Within the study of a defect (r2SCAN+rVV10, against HSE06's band edges), an interstitial sodium atom in ordered Mg$_{0.2}$Hg$_{0.8}$Se [I$\bar{4}$m2] is found to have a defect's formation energy in mid-gap, under the growth that favours it of -0.22 eV and an interstitial's formation energy in mid-gap, from its element of -2.00 eV.

Within r2SCAN+D4, hafnium triselenide [P2$_{1}$/m] is found to have a bulk modulus of 35 GPa.

Ac$_{3}$InSe$_{6}$ [Cmc2$_{1}$] was studied in TASK, where its calculated excess of the least direct gap over the band gap in TASK equals 0.23 eV.

BiInS$_{2}$ [P2$_{1}$/c] (spin-unpolarized) was studied in r2SCAN+rVV10, where its density equals 6.09 g/cm³ and its cohesive energy equals 3.32 eV/atom.

CoGeTi [P$\bar{6}$2m] was studied in r2SCAN meta-GGA, where its formation energy equals -0.58 eV per atom.

Within r2SCAN meta-GGA, an interstitial arsenic atom in wolframite-type scandium niobate is found to have a change of the cell's net moment with one As atom added of 1 μB.

Within HSE06 hybrid DFT, orthorhombic perovskite barium cerate [Pnma] is found to have a calculated band gap of 4.18 eV. In the lab, it shows a band gap of 4.1 eV (optical absorption).

The (010) facet of lanthanum zinc titanate [P2$_{1}$/c] was studied in r2SCAN meta-GGA (remark: with the H2O split), where its adsorption energy of H2O equals -1.82 eV.

An interstitial helium atom in LiO$_{2}$Ta [P6$_{3}$/mmc] was studied in r2SCAN meta-GGA, where its binding energy of one added He atom equals -2.27 eV, its volume that one added He atom takes up equals 9.5 Å³ and its change of the cell's net moment with one He atom added equals 0.00 μB.

Within r2SCAN+rVV10, CeHoSi [I4/mmm] is found to have an elongation of the equilibrium shape of 1, a flatness of the equilibrium shape of 1.03, a mean surface energy of the equilibrium shape of 1.25 J/m², a formation energy of a 5 nm particle of -0.426 eV per atom, a sphericity of the equilibrium shape of 0.92 and a share of the equilibrium shape on {001} of 21.4 %.

Zr31SiN32 [Pm-3m] was studied in r2SCAN meta-GGA, where its density equals 7.16 g/cm³, its energy above competing phases equals 73 meV/atom, its cohesive energy equals 7.08 eV/atom and its states at Fermi level equals 0.31 per eV per atom.

Within HSE06 hybrid DFT, B$_{2}$HfO$_{6}$Sr [R$\bar{3}$] is found to have a calculated least direct gap of 7.15 eV, a calculated band gap with spin-orbit coupling of 7.03 eV, a density of 5.22 g/cm³ and an energy above competing phases of -15 meV/atom.

tetragonal sodium tantalate was studied in r2SCAN+rVV10, averaged at 300 K, where its mean hole mass equals 1.83 mₑ.

The (010) facet of InNa$_{3}$S$_{3}$ [C2/c] was studied in r2SCAN meta-GGA, where its ionization potential equals 4.84 eV.

Within r2SCAN meta-GGA, the (10-1) surface of Rb4SnO4 [P-1] is found to have a semilocal electron affinity of 0.35 eV and a semilocal ionisation energy of 3.14 eV.

Within r2SCAN meta-GGA, BeSiP2 [I-42d] is found to have a bulk modulus of 100 GPa.

Within r2SCAN meta-GGA, copper manganite [Imma] is found to have a net magnetic moment of 0.43 μB per atom.

double perovskite Ca$_{2}$FeO$_{6}$Ta was studied in r2SCAN+U, where its volume equals 11.7 Å³ per atom.

CoNb$_{4}$S$_{8}$ [P6$_{3}$/mmc] was studied in r2SCAN meta-GGA, where its bulk modulus equals 77 GPa.

K3BiAs6Se12 [P-3] was studied in HSE06 hybrid DFT, where its calculated band gap equals 2.08 eV.

Within an optimally tuned hybrid (PBE-based), AlAsSe$_{3}$ [Cmc2$_{1}$] is found to have a tuned share of exact exchange at short range of 21.7 % and a spread of the Wannier function that it's tuned on of 3.60 Å².

Within r2SCAN meta-GGA, the (110) facet of FeSi-type osmium monosilicide is found to have a surface energy of 2.41 J/m².

Within r2SCAN meta-GGA, SbTa$_{24}$W$_{7}$ [Fmmm] is found to have a formation energy of -0.05 eV per atom.

Within r2SCAN+rVV10, As$_{4}$Ba$_{4}$Ti [P$\bar{4}$3n] is found to have a volume of 33.8 Å³ per atom. Measurements on it find a volume of 33.94 Å³/atom (diffraction).